When orthorhombic Cu4Sc3Si4 in Immm, #71 is calculated with r2SCAN+rVV10, from the elastic constants, the longitudinal sound velocity vl (polycrystalline average) is 7.04 km s⁻¹, the polycrystalline transverse sound velocity is 4.23 km s⁻¹ and the ΘD (elastic) is 566 K. When tetragonal NiCeB4 in I4/mmm, #139 is calculated with r2SCAN+rVV10, from the elastic constants, the longitudinal sound velocity vl (polycrystalline average) is 7.95 km s⁻¹, the polycrystalline transverse sound velocity is 4.92 km s⁻¹ and the ΘD (elastic) is 743 K. When LiRu2B2 in P4/mbm is calculated with r2SCAN, from the elastic constants, the longitudinal sound velocity vl (polycrystalline average) is 7.40 km s⁻¹, the polycrystalline transverse sound velocity is 4.20 km s⁻¹ and the ΘD (elastic) is 648 K. When trigonal Al2LaGe2 in P-3m1, #164 is calculated with r2SCAN+rVV10, from the elastic constants, the longitudinal sound velocity vl (polycrystalline average) is 5.04 km s⁻¹, the polycrystalline transverse sound velocity is 2.80 km s⁻¹ and the ΘD (elastic) is 325 K. Experimentally, it has a Debye temperature of 306 K (calorimetric, Cp/T against T² fit below about 8 K).